DFT results

Ca2MgZnN2I2 (No. 35)
functional: PBEsol+D3
average volume per atom: 23.7 Å³ per atom

YAlO3 (R-3c), started as R3c
functional: MACE-MPA-0 (machine-learned potential)
average volume per atom: 10.4 Å³ per atom
measured: YAlO3 (P63/mmc): volume 12.34 Å³/atom (diffraction)

4H-GeC, starting from P63mc structure 1
functional: revPBE
calculated band gap: 2.29 eV

MgFeO2 (No. 166), +3% strain along [1-100], no Poisson relaxation
functional: GGA-PBE
magnetic moment per atom: 1.00 Bohr magnetons per atom